We ran DFT (r2SCAN) on dhcp FeH in P63/mmc and found that its spin polarisation P of the electric current is 43 %, its smallest principal plasma frequency is 4.70 eV, its max. eigenvalue of the ωp tensor is 6.26 eV, its resistivity–mean free path product is 8.7 10⁻¹⁶ Ω m², its ρ0λ along the optimal transport axis is 7.4 10⁻¹⁶ Ω m² and its ρλ figure of merit along the least favorable axis is 9.5 10⁻¹⁶ Ω m². When LiNb3O8 (lithium niobium oxide) in P31m is calculated with hybrid DFT (HSE06), the V/N is 11.1 Å³/atom. Measurements on LiNb3O8 (P21/c) find a volume of 11.40 Å³/atom (diffraction). We ran hybrid DFT (HSE06) on RbNbO3 (rubidium niobium oxide) in Pm-3m (remark: without LO-TO splitting) and found that its highest phonon wavenumber at q = 0 (without LO–TO splitting) is 459 cm-1. When AgRhF4 (silver rhodium fluoride) in P2/m is calculated with DFT (r2SCAN), the total magnetic moment per atom is 0.00 μB/atom. When RuHgZn2 in Fm-3m is calculated with DFT (r2SCAN), the formation energy from the elements is 0.17 eV/atom. When K2(NO2)I in Cm is calculated with DFT (r2SCAN), the V/N is 27.0 Å³/atom. We ran r2SCAN+rVV10 on CsTlF3 (cesium thallium fluoride) in C2/m and found that its calculated lowest direct bandgap is 3.18 eV. We ran r2SCAN with independent particles and r2SCAN's gap, where absorption reaches 1 per μm on Sr4N2Te in C2/m (remark: by direct transitions alone, 0.67 eV above the indirect gap) and found that its threshold energy hν for an absorption coefficient of 1 per micron is 1.05 eV. We ran DFT (r2SCAN) on LiBe3AlS5 (lithium beryllium aluminum sulfide) in P1 and found that its formation energy from the elements is -1.28 eV/atom. We ran phonons alone in r2SCAN, at 300 K on LaPdGe3 (lanthanum palladium germanide) in I4mm and found that its mean free path of conduction electrons at room temperature with the r2SCAN meta-GGA is 11.1 nm. We ran DFT (r2SCAN) on Sc4OsCl4 (scandium osmium chloride) in C2/c and found that its V/N is 21.9 Å³/atom. We ran r2SCAN+D4 on HgSO4 in Pmn21 and found that its static relative permittivity is 11.7. When SmCuZnGe2 (samarium copper zinc germanide) in P4/nmm is calculated with DFT (r2SCAN), the V/N is 17.9 Å³/atom. When Tl2TeCl6 in Fm-3m is calculated with hybrid DFT (HSE06), the calculated energy gap is 3.10 eV. When MoIrSi (molybdenum iridium silicide) in Pnma is calculated with DFT (r2SCAN), the ρ_calc is 12.35 g/cm^3, the decomposition energy (negative if stable) is -35 meV atom⁻¹, the crystal binding energy relative to isolated atoms is 6.37 eV/atom and the electronic density of states at the Fermi level N(EF) is 0.27 per eV per atom. When Ba2NI in R3m is calculated with r2SCAN+rVV10, the calculated lowest direct bandgap is 1.54 eV. We ran DFT (r2SCAN) on the Li-Pb compound Li7Pb5 in P4/mmm and found that its root-mean-square band velocity at EF is 11.28 10⁵ m/s and its plasma frequency anisotropy ωp,mid/ωp,min is 2.3. We ran DFT (r2SCAN) on the Mg-Pd-Zn-Al compound Mg3PdZn3Al2 in P-62m and found that its total magnetic moment per atom is 0.00 μB/atom. We ran DFT (r2SCAN) on TiV2Re in Fm-3m and found that its spin polarization of the current (negative for minority spin) is 1 %, its smallest principal plasma frequency is 6.20 eV, its max. eigenvalue of the ωp tensor is 6.20 eV, its resistivity–mean free path product is 6.4 10⁻¹⁶ Ω m², its ρ0λ along the optimal transport axis is 6.4 10⁻¹⁶ Ω m² and its ρλ figure of merit along the least favorable axis is 6.4 10⁻¹⁶ Ω m². We ran PET-OMAD, Reuss's bound at 300 K (on a structure that the potential relaxed and DFT didn't) on Ca3Mg in Pm-3m and found that its bulk modulus in the Reuss approximation at room temperature computed with a machine-learned force field is 19 GPa. We ran r2SCAN+rVV10 on the Cs-Li-Pb compound Cs6LiPb8 in R-3 and found that its formation energy from the elements is -0.32 eV/atom. When Cs2S2O7 in P1 (gap: HSE06, wavelength: 589, thickness: 500) is calculated with PBEsol with independent particles and HSE06's gap, at 589 nm, the n at 589 nm (for ħω < direct Eg) is 1.56 and the optical birefringence at λ = 589 nm (provided ħω is below the direct bandgap) is 0.011. When TlBaI3 (thallium barium iodide) in Cmcm is calculated with r2SCAN+rVV10, the formation energy from the elements is -1.48 eV/atom. When K3Hg6Sn4F23 in C2/m is calculated with an independent-particle absorption spectrum (r2SCAN, shifted to HSE06's gap), the birefringence Δn at 589 nm is 0.558, the n(589 nm) is 1.85 and the calculated absorption onset offset E_onset − Eg is 0.14 eV. When CsBr4Cl in Cmcm is calculated with DFT (r2SCAN), the r2SCAN-calculated ε_inf is 3.90. We ran r2SCAN+rVV10 on Pb2IBr2Cl in Pmn21 and found that its calculated energy gap is 3.07 eV. When MgMn2Bi2 in P-3m1 is calculated with r2SCAN+rVV10, the largest atom-resolved magnetic moment is 4.30 μB, the spontaneous magnetization is 0.00 T and the lowest energy among non-FM spin configurations, referenced to FM is -198 meV per magnetic atom. We ran a constant relaxation time in r2SCAN with spin-orbit coupling on α-PdCl2 in Pnnm (temperature: 600) and found that its thermopower of the undoped material at 600 K is -54 uV/K. We ran DD-r2SCANH with spin-orbit coupling on MgAl2Ge2O8 in Cmce and found that its calculated energy gap is 6.73 eV. We ran DFT (r2SCAN) on MgZnSi2O6 in Pbcn and found that its total magnetic moment per atom is 0.00 μB/atom. When the La-W-Re compound LaWRe in Imma is calculated with DFT (r2SCAN), the ρ_calc is 13.75 g/cm^3, the decomposition energy (negative if stable) is 301 meV atom⁻¹, the crystal binding energy relative to isolated atoms is 6.19 eV/atom and the electronic density of states at the Fermi level N(EF) is 0.69 per eV per atom. We ran DFT (PBEsol) on Ti2Ge2SbTe in P4mm and found that its square-wire resistivity ρ (w = 8 nm, T = 300 K) is 50.0 μΩ-cm.